Ba3HfZr2P6 in C2/m, monoclinic | PET-OMat-S (machine-learned potential) | mean atomic volume: 25 Å^3/atom
CdHg6Te7 in Cm, monoclinic, Bi_{Te} (site 2 of 7), 1 in 21 | DFT-PBEsol | ΔE_sub: 1.2 eV
Mg6CoNiO8 in P4/mmm, tetragonal, V_{O}^{0} (next to 6 Mg), 32-atom cell | EV93 (remark: doubtful: the moment doesn't fit the electron count, so bands are partly filled on this k-mesh) | net spin magnetic moment per cell: 8.407 Bohr magnetons | largest local magnetic moment (spin contribution): 2.497 Bohr magnetons
Cs2HgBr in Cmcm | DFT-PBEsol | lowest optical phonon frequency at Γ (imaginary shown as negative): 13.16 cm-1
(11-20) GaAl3N2P2 surface in P3m1, trigonal, 3.5 Å film | DFT-PBEsol | electron affinity χ: 3.3 eV
NiAgCu5 in R3m | WC | theoretical E_g: 0.0 eV
Cu2Te2O5Cl2 in P-4, tetragonal | TPSSh (remark: not the ground state; doubtful) | theoretical width of the largest electronic gap close to E_F: 1.970 eV
FeCo4, (0001)-oriented slab, about 8 Å thick ({111} on the underlying cubic axes), with Ni for the outermost Co | DFT-PBEsol | net magnetic moment μ: 1.6 μB/atom
SrPd5Bi2 in Immm, orthorhombic | MACE-MPA-0 (machine-learned potential) (remark: without LO-TO splitting) | highest phonon wavenumber at q = 0 (without LO–TO splitting): 163 cm-1
V2MoSi in Ama2, (110) surface, 5.8 Å film | DFT-PBEsol | theoretical E_g: 0.0 eV
BaMgPdAl in R3m, Ge substituting for Al, 1 in 8 | hybrid DFT (HSE06) | density of states within about 0.4 eV of the Fermi energy: 0.562 states/eV per atom
SmTlS2 in R-3m, (11-20) surface, 4.1 Å film | DFT-PBEsol | work function φ: 4.7 eV
Y3Fe2B2N3 in I4/mmm, (100) surface, 6.8 Å film | hybrid DFT (HSE06) (remark: doubtful) | work function φ: 2.9 eV
(1 1 0) WCrFeAl surface in F-43m, cubic, 8.3 Å film | DFT-PBEsol | surface energy σ: 2.7 J m-2
AgAuS2 in C2/m, (010) surface, 5.4 Å film | DFT (r2SCAN) | mean nearest-neighbor separation: 2.365 Å | film thickness (nucleus to nucleus): 3.306 Å | min. internuclear distance: 2.351 Å
NiAu2In in P4/mmm, tetragonal, Ni_{In}^{0}, 32-atom cell | optPBE-vdW | density of states within about 0.4 eV of the Fermi energy: 0.525 states/eV per atom
GaAl3P3As in Cm, monoclinic, B_{Ga}, 1 in 4 | hybrid DFT (HSE06) | theoretical width of the largest electronic gap close to E_F: 2.046 eV | theoretical HOMO-LUMO energy gap ΔE_HL: 2.046 eV
Ba2Au6SiGe in P4mm, tetragonal | DFT (r2SCAN) | ΔE_f: -0.6 eV/atom
CoNi3Cu6 in C2 | EAM (force field) | G_H: 65.29 GPa | E_Hill: 167.9 GPa | ω_max(Γ) of the simulation cell: 298.2 cm-1 | mixing energy relative to Co2Cu3 and Ni2Cu3 in the Immm structure: 0.174 meV/atom | Poisson's ratio ν_H in the Hill approximation: 0.286 | longitudinal sound speed in the polycrystalline material: 4.945 km/s
(11-20) Ba5Sr2 surface in R-3m, rhombohedral, 6.8 Å film | DFT (r2SCAN) | density of states within about 0.2 eV of the Fermi energy: 1.306 states/eV per atom
stannite Cu2CdGeSe4 in I-42m, Mo substituting for Ge, 1 in 5 | r2SCAN+D3(BJ)-ATM | theoretical width of the largest electronic gap close to E_F: 0.297 eV | theoretical HOMO-LUMO energy gap ΔE_HL: 0.297 eV; vs experiment: undoped Cu2CdGeSe4 (tetragonal stannite, I-42m): band gap 1.2 eV (single crystal, 300 K, optical absorption)
(10-10) HfZr2 surface in P6/mmm, hexagonal, 8.6 Å film | HSE12s+SOC | density of states within about 0.2 eV of the Fermi energy: 0.971 states/eV per atom
Ta2TiW3Mo10 in Pmmm, orthorhombic | DFT-PBEsol | ΔE_f: -0.1 eV/atom
(0 0 1) MnGaSn surface in I4/mmm, tetragonal, 6.1 Å film | PBEsol+SOC | surface energy σ: 0.9 J m-2
ThSiSe in I4/mmm, tetragonal, In_{Si}, 1 in 10 | DFT-PBEsol (remark: doubtful) | density of states within about 0.4 eV of the Fermi energy: 0.294 states/eV per atom
Ti2TaRuAl4 in Pmm2, orthorhombic, Sc_{Ta}, 1 in 4 | DFT (r2SCAN) | a-axis length: 3.901 Å | b: 3.981 Å | lattice constant c: 8.087 Å | average distance from the impurity site to the 12 nearest atoms: 2.856 Å | change in average atomic volume: 0.749 %
(1 0 0) CaGa3Al surface in I4mm, tetragonal, 6.5 Å film | DFT (r2SCAN) | density of states within about 0.2 eV of the Fermi energy: 0.458 states/eV per atom
Pt5Zn6 in Immm, orthorhombic, O_{i}^{0}, 33-atom cell | hybrid DFT (HSE06) | density of states within about 0.4 eV of the Fermi energy: 0.198 states/eV per atom
tellurium (Te) in P212121, orthorhombic | HISS+SOC | theoretical direct band gap: 0.953 eV; vs experiment: Te (P3121): band gap 0.33 eV (0 K)
Ni5Ge in Cmmm, orthorhombic | PBEsol+SOC | density of states within about 0.2 eV of the Fermi energy: 1.280 states/eV per atom | largest local magnetic moment (spin contribution): 0.132 Bohr magnetons | largest magnitude of the atomic orbital moment μ_L: 0.012 Bohr magnetons
chalcopyrite cadmium germanium arsenide, Bi_{Ge}, 1 in 10 | DFT (r2SCAN) | ΔE_sub: 1.2 eV
(10-10) Ti5Co surface in P63/mmc, hexagonal, 9.4 Å film | hybrid DFT (HSE06) | theoretical E_g: 0.0 eV